HfZrI₄ (hafnium zirconium iodide) [Pmn2₁]; r²SCAN+rVV10; volume: 31.8 Å^3/atom
NiPO₄ [C2/c]; r2SCAN meta-GGA; volume: 9.9 Å^3/atom
Hf₃Ta₂Ir₃ intermetallic [Cmcm]; r2SCAN meta-GGA; volume: 19.0 Å^3/atom
U2O4Br3Cl [C2/m]; r²SCAN+U; volume: 38.5 Å^3/atom
InTaF₆ (indium tantalum fluoride) [R3̄]; r2SCAN meta-GGA; volume: 19.0 Å^3/atom
Ca₂RhNbO₆ (calcium rhodium niobium oxide) [P2₁/c]; r2SCAN meta-GGA; volume: 11.7 Å^3/atom
Cs₂AgMoCl₆ (cesium silver molybdenum chloride) [Fm3̄m]; r²SCAN+U+rVV10; volume: 27.6 Å^3/atom
Mg8O8S3 [P-4]; r²SCAN+rVV10; volume: 11.6 Å^3/atom
HfOsB (hafnium osmium boride) [Pnma]; r2SCAN meta-GGA; volume: 13.3 Å^3/atom
Ni₆U₆Sb₅As₃ [R3]; r²SCAN+rVV10; volume: 19.6 Å^3/atom
CsMoO2F3 [Imm2]; r²SCAN+rVV10; volume: 17.2 Å^3/atom [experiment: CsMoO2F3 (Imma): volume 17.89 Å³/atom (diffraction)]
ScMnFe intermetallic [Imma]; r2SCAN meta-GGA; volume: 15.5 Å^3/atom
CdBiO₂I [Cmcm]; r²SCAN+D4; volume: 20.8 Å^3/atom
MoAs2P2 [C2/c]; r2SCAN meta-GGA; volume: 18.0 Å^3/atom
CdCuSi₃As₅ [P1]; r2SCAN meta-GGA; volume: 21.9 Å^3/atom
NaZn₂AlO₄ (sodium zinc aluminum oxide) [I4̄]; HSE06 hybrid DFT; volume: 11.9 Å^3/atom